Calculated properties

Experimentally, GaSe (phase not stated) has a hole mass of 0.5 m_e (density-of-states, approximate value, p-type, Hall constant). According to r²SCAN+rVV10, averaged at 300 K, gamma′-GaSe (R-3m) has an average hole effective mass of 0.36 m_0.

According to r²SCAN+rVV10, averaged at 300 K, Mn3SeS2 (I4/mmm, #139) has an average hole effective mass of 0.38 m_0.

In the lab, InSe (γ, R3m) shows a hole mass of 0.73 m_e (in the basal plane, photoluminescence). At the r²SCAN+rVV10, averaged at 300 K level, beta-InSe (P63/mmc, #194) shows an average hole effective mass of 0.32 m_0.

At the r²SCAN, averaged at 300 K level, half-Heusler ZrIrSb shows an average hole effective mass of 0.59 m_0.

According to r²SCAN, averaged at 300 K, TlLa5Te8 (I-4, #82) has an average hole effective mass of 0.997 m_0.

According to r²SCAN, averaged at 300 K, K2TlAlS4 (I-4, #82) has an average hole effective mass of 1.67 m_0.

According to a calculation of effective masses (r²SCAN on HSE06's structure, without spin-orbit coupling), BN (R3m, #160) has an average hole effective mass of 0.98 m_0, a DOS effective mass of electrons m_de of 0.65 m_0, a m*_e along the lightest axis of 0.35 m_0, a largest principal value of the conduction-band effective mass tensor of 0.89 m_0, an energy separation to the next conduction band at the CBM of 5.00 eV and a density of states effective mass of holes m_dh of 5.77 m_0.

According to r²SCAN, averaged at 300 K, Ba8HfSn7O24 (R-3m) has an average hole effective mass of 2.22 m_0.

According to r²SCAN, averaged at 300 K, LaAgO2 (R-3m) has an average hole effective mass of 3.72 m_0.

According to r²SCAN+rVV10, averaged at 300 K, InGaS2 (P-1) has an average hole effective mass of 0.47 m_0.

At the r²SCAN+D4, averaged at 300 K level, Hg7Br4 (C2/m, #12) shows an average hole effective mass of 0.40 m_0.

At the r²SCAN, averaged at 300 K level, Al4As2O9 (P-3c1, #165) shows an average hole effective mass of 1.98 m_0.

At the r²SCAN+rVV10, averaged at 300 K level, Cs2TlSbI6 (Fm-3m, #225) shows an average hole effective mass of 0.09 m_0.

According to r²SCAN, averaged at 300 K, beta-Mg3As2 has an average hole effective mass of 0.33 m_0.

In experiments on CaAgSb (Pnma), the hole mass is 0.5 m_e (polycrystal, 323 K, Seebeck and Hall data). According to a calculation of effective masses (r²SCAN on HSE06's structure, without spin-orbit coupling), CaAgSb (Pnma, #62) has an average hole effective mass of 0.18 m_0, a DOS effective mass of electrons m_de of 1.18 m_0, a m*_e along the lightest axis of 0.33 m_0, a largest principal value of the conduction-band effective mass tensor of 1.57 m_0, an energy separation to the next conduction band at the CBM of 0.00 eV and a density of states effective mass of holes m_dh of 0.23 m_0.

According to a calculation of effective masses (r²SCAN on HSE06's structure, without spin-orbit coupling), KLaSnSe3 (Pnma) has an average hole effective mass of 0.46 m_0, a DOS effective mass of electrons m_de of 0.93 m_0, a m*_e along the lightest axis of 0.22 m_0, an energy separation to the next conduction band at the CBM of 0.01 eV, a density of states effective mass of holes m_dh of 0.73 m_0 and a m_h* along the lightest direction of 0.27 m_0.